First-principles data

formula; symmetry; system; lab value; theory; remark; maximum zone-center phonon frequency (no LO-TO splitting) [cm^-1]
OsGa; Pm-3m, #221; -; -; HSE06 hybrid DFT; without LO-TO splitting; 209
La2S3; R-3, #148; on the lattice of Lu2S3; -; r2SCAN meta-GGA; without LO-TO splitting; 413
NaAlSbH; P6_3mc, #186; -; -; GGA-PBEsol; without LO-TO splitting; 1608
InFeNAs; R3m, #160; -; -; MACE-MPA-0 (machine-learned potential); without LO-TO splitting; 486
cubic Laves phase TiCo2; -; -; -; EAM (force field); without LO-TO splitting; 414
chalcopyrite CuInSe2; I-42d, #122; +2.4% biaxial strain in the (110) plane; unstrained CuInSe2 (I-42d): highest zone-centre phonon = 212 cm⁻¹ (unpolarised far-infrared reflectivity); GGA-PBEsol; without LO-TO splitting; 202
HfTiAu2; P4mm, #99; at 10 GPa; -; HSE06 hybrid DFT; without LO-TO splitting; 284
Sr4Zn; I4/m, #87; -; -; PET-OMAD-S (machine-learned potential); without LO-TO splitting; 108
Be2CuInS4; I-42m, #121; on the lattice of Be2CuGaS4; -; GGA-PBEsol; without LO-TO splitting; 584
GeC; Imm2, #44; -; -; GFN1-xTB (tight binding); without LO-TO splitting; 954
Zr2SnS2Se4; P3m1; -; -; r2SCAN+D3(BJ); without LO-TO splitting; 327
tetragonal ZrO2; -; +2% uniaxial strain along [001]; unstrained ZrO2 (tetragonal, P42/nmc): highest zone-centre phonon = 648 cm⁻¹ (powder, Raman spectroscopy); GGA-PBEsol; without LO-TO splitting; 637